First-principles data

With HSE06 hybrid DFT, we obtain for GeSi in No. 4 (under uniaxial strain of -3% in the [100] direction) a calculated band gap of 1.27 eV. In experiments on Si0.5Ge0.5 (alloy, amorphous), the optical gap is 1.43 eV (film, hydrogenated a-Si,Ge:H, about 50 at.% Ge, magnetron sputtered, Tauc plot).
Calculations on Zr3S3Se2Te in Cm with DFT-LDA yield a calculated band gap of 0.00 eV.
Calculations on As4Ga3In in No. 6 with evGW0@r2SCAN yield a calculated band gap of 0.94 eV. Experiment gives In0.25Ga0.75As (alloy, F-43m) a band gap of 1.18 eV (film, strained on GaAs, optical measurement).
With SCAN+rVV10, we obtain for pyrochlore Lu2Hf2O7 in Fd-3m a calculated band gap of 3.17 eV.
Calculations on CoGe2IrLu in No. 119 with PBEsol+SOC yield a calculated band gap of 0.00 eV.
Calculations on B19 AuTi (+0.5% biaxial strain parallel to (001)) with HSE06 hybrid DFT yield a calculated band gap of 0.00 eV.
With WC, we obtain for PdSn2 in No. 225 a calculated band gap of 0.00 eV. Measurements on PdSn2 (I41/acd) find a band gap of 0 eV (a metal, no gap).
Calculations on CuLaZn2 in No. 160 with HSE12s yield a calculated band gap of 0.00 eV.
With HSE06 hybrid DFT, we obtain for AuS2Y in No. 10 a calculated band gap of 1.77 eV.
With GW (G0W0 from r2SCAN), we obtain for Ca2N4SnZr in No. 10 (external pressure of 4 GPa) a calculated band gap of 2.16 eV.
Calculations on AsNiY in No. 187 with HSE06 hybrid DFT yield a calculated band gap of 0.00 eV.
With r2SCAN+SOC, we obtain for Na2SrPbCl6 in R3 (on the lattice of Na2SrPbBr6) a calculated band gap of 3.96 eV.
With HSE06 hybrid DFT, we obtain for C2GeSTi4 in No. 187 (same cell size and shape as Hf4GeC2S) a calculated band gap of 0.00 eV.
Calculations on AlAsGaIn2Sb3 in No. 1 (-1% biaxial strain parallel to (001)) with HSE06 hybrid DFT yield a calculated band gap of 0.86 eV.
Calculations on La2PdSi3 in No. 25 (+1% biaxial strain parallel to (001)) with HSE06 hybrid DFT yield a calculated band gap of 0.00 eV.
Calculations on LiNbO3-type GeO3Zn with HISS yield a calculated band gap of 5.12 eV.
With HSE06 hybrid DFT, we obtain for alpha-Ti in No. 194 (under uniaxial strain of -1.6% in the [1-100] direction) a calculated band gap of 0.00 eV. Measurements on unstrained Ti (P63/mmc) find a band gap of 0 eV (a metal, no gap).
With HSE06 hybrid DFT, we obtain for Cu2S2Se2SnZn in No. 35 (remark: doubtful) a calculated band gap of 0.73 eV.
With HISS, we obtain for C2InNb4P in No. 187 a calculated band gap of 0.00 eV.
Calculations on CdZn3O4 in P-4m2 (+1% uniaxial strain along [001], other dimensions held) with r2SCANh yield a calculated band gap of 1.48 eV. Experiment gives CdZn3O4 (alloy, P63mc) a band gap of 2.46 eV (film, near-band-edge luminescence).
Calculations on Ag2FH2Rb in No. 139 (same cell size and shape as RbK2H2F) with HSE06 hybrid DFT yield a calculated band gap of 2.67 eV.
Calculations on InNiPdSn2 in No. 156 with WC yield a calculated band gap of 0.00 eV.
Calculations on tetragonal NbO4Y in No. 88 with GLLB-SC yield a calculated band gap of 6.53 eV. When NbO4Y (monoclinic fergusonite, C2/c) is measured, the band gap is 4.55 eV (powder, UV-vis diffuse reflectance).
Calculations on BiLu2Te in No. 166 with r2SCAN meta-GGA yield a calculated band gap of 0.00 eV.
Calculations on Pb2Si5C in Cmm2 with DFT (PBEsol) yield a calculated band gap of 0.00 eV.
Calculations on Ca2Co3Au in R-3m (-2% biaxial strain in the (10-10) plane) with HSE06 hybrid DFT yield a calculated band gap of 0.00 eV.
With HSE06 hybrid DFT, we obtain for In2Pd in No. 140 (-1.6% biaxial strain parallel to (100)) a calculated band gap of 0.00 eV.
With HSE06 hybrid DFT, we obtain for CSi3 in No. 187 (+2.25% (0001) biaxial strain, out-of-plane dimension fixed) a calculated band gap of 0.00 eV.
Calculations on ClH6IO2 in No. 160 (-3% biaxial strain parallel to (0001)) with HSE12s yield a calculated band gap of 5.56 eV.
With HSE06 hybrid DFT, we obtain for Br6Cs2Zr in No. 164 a calculated band gap of 3.94 eV. In the lab, Br6Cs2Zr (Fm-3m) shows an optical gap of 3.76 eV (nanostructure, UV-visible absorption onset).
With HSEsol, we obtain for BiSSbSeTe in No. 8 a calculated band gap of 0.55 eV.
With HSE06+D3(BJ), we obtain for CdHgS2 in No. 5 a calculated band gap of 1.67 eV.